W$_{2}$TaTi (P4/mmm) by r²SCAN => formation energy 0.01 eV/atom
NbVCP (R3m) by PW91 (remark: doubtful: it includes the strain energy of another functional's geometry) => formation energy -0.63 eV/atom
TaZrSi (Ima2) by vdW-DF2 => formation energy -0.42 eV/atom
AgTi (P$\bar{3}$m1) by PBEsol => formation energy 0.03 eV/atom [measured: AgTi (P4/nmm): formation enthalpy -3.199 kJ/mol (powder, direct synthesis calorimetry)]